Calculated properties

DFT (LDA) predicts that the (110) surface of MnRh [Pm-3m] (8.4 Å film) has an E<sub>vac</sub> − E<sub>F</sub> of 5.0 eV.

DFT (r2SCAN) gives orthorhombic Al<sub>2</sub>CuIr [Cmme, #67] a near-Fermi-level density of states (DOS, window half-width ≈ 0.4 eV) of 0.072 states/eV per atom.

DFT-PBEsol gives monoclinic Sc₂In₂AlGaN₆ [Cm, No. 8] a formation energy of -0.9 eV/atom.

DFT-PBEsol gives rhombohedral AlAgCu<sub>2</sub>Li<sub>4</sub>(11-20) [R-3m, #166] (4.2 Å film) a surface energy per unit area of 0.6 J m-2.

PBE+U gives the (001) surface of rutile TiO2 [P42/mnm] (5.9 Å film) an electron affinity (EA) of 3.7 eV. In the lab, TiO2 (rutile, P42/mnm) shows an electron affinity of 3.9 eV (approximate).

PET-MAD-S 1.6 (machine-learned potential) gives B20 AlPt(001) [P2<sub>1</sub>3, #198] (9.8 Å film) a surface energy per unit area of 1.6 J m-2.

DFT-PBEsol gives hexagonal NbTaN<sub>2</sub> [P-6m2, #187] a near-Fermi-level density of states (DOS, window half-width ≈ 0.2 eV) of 0.189 states/eV per atom, an average Fermi velocity of 4.621 10⁵ m/s, a Hill shear modulus of 222.2 GPa, an isotropic Young's modulus in the Voigt–Reuss–Hill (VRH) scheme of 551.9 GPa, a C<sub>11</sub> of 654.8 GPa and a C<sub>12</sub> of 232.0 GPa.

vdW-DF predicts that a neutral germanium vacancy defect (v<sub>Ge</sub>) in trigonal Ge<sub>2</sub>As<sub>2</sub>Te<sub>5</sub> [P-3m1, #164] (36-atom cell, from the pure elements) (remark: doubtful: it includes the strain energy of another functional's geometry) has an energy of formation of -0.3 eV.

DFT (r2SCAN) gives tetragonal Hf<sub>2</sub>SrBaO<sub>6</sub> [P4/mmm, #123] an average volume per atom of 14 Å³ per atom.

PBE+D3(BJ) gives monoclinic Sn<sub>4</sub>S<sub>5</sub>Te<sub>2</sub>Se [Pm, #6] a calculated density of 5.317 g/cm³, a ⟨d<sub>NN</sub>⟩ of 2.668 Å, an a of 6.597 Å, a b of 3.759 Å, a lattice parameter c of 12.21 Å and an interaxial angle β in the conventional cell of 90.19 degrees.

DFT-PBEsol predicts that a neutral zirconium vacancy defect (v<sub>Zr</sub>) in trigonal WZrC [P3m1, #156] (27-atom cell, from the pure elements) has an energy of formation of 4.5 eV.

DFT (r2SCAN) gives cubic Cd<sub>3</sub>ZnSe<sub>4</sub> [P-43m, #215] an a of 6.015 Å.

DFT-PBEsol gives neutral antisite aluminum on the manganese sublattice (Al<sub>Mn</sub>) in Cu2Sb-type AlMnGe [P4/nmm, #129] (24-atom cell, from the pure elements) an energy of formation of 0.9 eV.

DFT (r2SCAN) gives hexagonal-diamond Ge an average volume per atom of 23 Å³ per atom. In experiments on Ge (Fd-3m), the volume is 22.63 Å³/atom (298 K, diffraction).

DFT (r2SCAN) gives B1 ScN(110) (6.4 Å film) an electron affinity (EA) of 2.3 eV.

DFT-PBEsol predicts that a neutral antimony vacancy defect (v<sub>Sb</sub>) in monoclinic AlGaPSb [Cm, #8] (under -1.5% of biaxial strain in the (10-10) plane (on the ordered crystal's own axes), 36-atom cell, from the pure elements) has an energy of formation of 1.9 eV.

DFT-PBEsol gives orthorhombic NiPtGeSi(100) [Pmn2<sub>1</sub>, #31] (5.2 Å film) a ⟨d<sub>NN</sub>⟩ of 2.319 Å, a vertical distance between the film's topmost and bottommost nuclei of 3.549 Å and a shortest interatomic distance of 2.230 Å.

SevenNet-l3i5 (machine-learned potential) gives a neutral Al vacancy in alpha-CaAlF5 [C2/c] (28-atom cell, from the pure elements) an energy of formation of 16.2 eV.

HSE06@PBE gives α-cristobalite SiO<sub>2</sub> a calculated band gap of 7.6 eV. Measurements on SiO2 (amorphous) find a band gap of 8.9 eV (approximate).

HSE06@PBE predicts that trigonal Al<sub>2</sub>GaInO<sub>6</sub>(10-10) [P-3m1, #164] (8.2 Å film) has an electron affinity (EA) of 4.0 eV.

DFT-PBE predicts that a neutral nickel vacancy defect (v<sub>Ni</sub>) in rhombohedral NiCdO<sub>2</sub> [R-3m, #166] (32-atom cell) (remark: doubtful: the moment doesn't fit the electron count, so bands are partly filled on this k-mesh) has a total spin magnetic moment of the cell of 2.63 μ_B and a highest spin moment of any atom of 1.474 μ_B.

DFT-PBEsol gives tetragonal NiRuHf<sub>2</sub> [P4/mmm, #123] (remark: doubtful: it includes the strain energy of another functional's geometry) a formation energy of -0.6 eV/atom.

DFT-PBEsol gives orthorhombic SnGeO<sub>4</sub>(010) [Cmmm, #65] (9.8 Å film) an electron affinity (EA) of 6.3 eV.

DFT-PBE predicts that an antimony-on-sulfur substitution (Sb<sub>S</sub>) in orthorhombic Ag<sub>4</sub>SSe [Amm2, #38] (1 in 4) has an a of 8.089 Å, a b of 4.540 Å, a lattice parameter c of 7.940 Å, an average of the 5 shortest interatomic distances from the doping site of 2.733 Å and a volumetric strain based on volume per atom of 2.710 %.

revPBE+D3(BJ) predicts that a 2D sheet of trigonal Mg<sub>4</sub>H<sub>2</sub>O<sub>5</sub> [P-3m1, #164] (2 layers) has a hole conductivity effective mass (directional harmonic mean) of 0.795 m0.

DFT-PBEsol gives rhombohedral Al<sub>2</sub>Ga<sub>2</sub>InSb<sub>5</sub>(11-20) [R3m, #160] (6.6 Å film) a ⟨d<sub>NN</sub>⟩ of 2.669 Å, a vertical distance between the film's topmost and bottommost nuclei of 5.216 Å and a shortest interatomic distance of 2.631 Å.

DFT (LDA) predicts that C substituting for P in TiAgZn3P4 [P-43m] (1 in 16) (remark: doubtful: the average over energy may be far from the value at the Fermi level itself, and can even change the other way) has a near-Fermi-level density of states (DOS, window half-width ≈ 0.4 eV) of 0.409 states/eV per atom.

DFT-PBEsol gives a sheet of Nb2SeTe3 a near-Fermi-level density of states (DOS, window half-width ≈ 0.4 eV) of 0.774 states/eV per atom.

PW91 gives a (100) thin film of Ni<sub>3</sub>Fe<sub>2</sub> (about 7 Å thick ({211} on the underlying cubic axes), with Pt for the outermost Fe) a near-Fermi-level density of states (DOS, window half-width ≈ 0.2 eV) of 1.127 states/eV per atom, a spin polarization near the Fermi level of -50.96 % and a highest spin moment of any atom of 2.662 μ_B.

DFT-PBE gives a (11-20) film of InGaAlAs3 (about 8 Å thick (on the ordered crystal's own axes), with P for the outermost As) a valence band maximum below the vacuum level of 5.1 eV.

DFT (r2SCAN) predicts that tetragonal Hg<sub>2</sub>MgTe<sub>3</sub>(100) [I-4m2, #119] (6.9 Å film) has a valence band maximum below the vacuum level of 5.3 eV.

DFT-PBE predicts that tetragonal Pb<sub>2</sub>Mn<sub>2</sub>Ca [I4/mmm, #139] (remark: not the ground state) has a net magnetization of 1.5 Bohr magnetons per atom.